Calculated properties

Formula, Symmetry, Case, Method, Remark, Result, experimental value
CrSn₂, I4/mmm, -, LDA, -, density of states N(E) averaged over approximately EF ± 0.2 eV 0.370 states/eV per atom; average electron speed at the Fermi level 1.893 10⁵ m/s; modulus of rigidity (Hill average) 66.65 GPa; polycrystalline Young's modulus (Hill) 168.2 GPa; elastic stiffness constant C11 190.5 GPa; elastic stiffness constant C12 86.20 GPa, -
CrFe₂ScN, P4/mmm, -, r2SCAN, -, total magnetic moment per atom 0.3 μ_B/atom, -
K₂TeS₂, Cmc2₁, -, PET-OMat-S (machine-learned potential), -, formation energy per atom -0.8 eV per atom, -
Ni₅AuSn₆, R3̄, external pressure of 4 GPa, LDA, -, average volume per atom 17 Å3/atom, -
In₃As₂, R3̄m, -, HSE06, -, average volume per atom 24 Å3/atom, -
Be₃Hg₂ZnS₆, P3m1, -1.2% (0001) biaxial strain, PBEsol, -, total energy per atom referenced to zero strain 2.186 meV/atom; average in-plane stress (σxx + σyy)/2 (tensile > 0) -1.626 GPa, -
KLiMgTe₂, I4̄m2, -, SCAN+rVV10, -, average volume per atom 30 Å3/atom, -
Ti₂VMoC₄, P2/m, -, PBEsol, -, theoretical band gap 0.0 eV, -
Cu₃VO₃Te, R3m, -, LDA+U, -, ΘD (elastic) 241.4 K, -
otavite (CdCO₃), R3̄c, -, HSE06+BSE, -, binding energy E_bind of the lowest momentum-direct exciton 0.918 eV; first bright exciton energy EX 4.708 eV; 589 nm refractive index with excitonic contributions included 1.912, "refractive index 1.607 (calcite type, at 589 nm, along c)"
ScZrMo₄, F4̄3m, -, PET-MAD-S 1.6 (machine-learned potential), without LO-TO splitting, highest Γ-point phonon frequency 344 cm⁻¹, -
Sb₂O₃, P2₁/c, -1.2% (010) biaxial strain, r²SCAN+D3(BJ), doubtful: it relaxed to a cell whose proportions differ from the given one's by over 8%, average volume per atom 17 Å3/atom, unstrained Sb2O3 (Fd-3m): volume 17.10 Å³/atom (diffraction)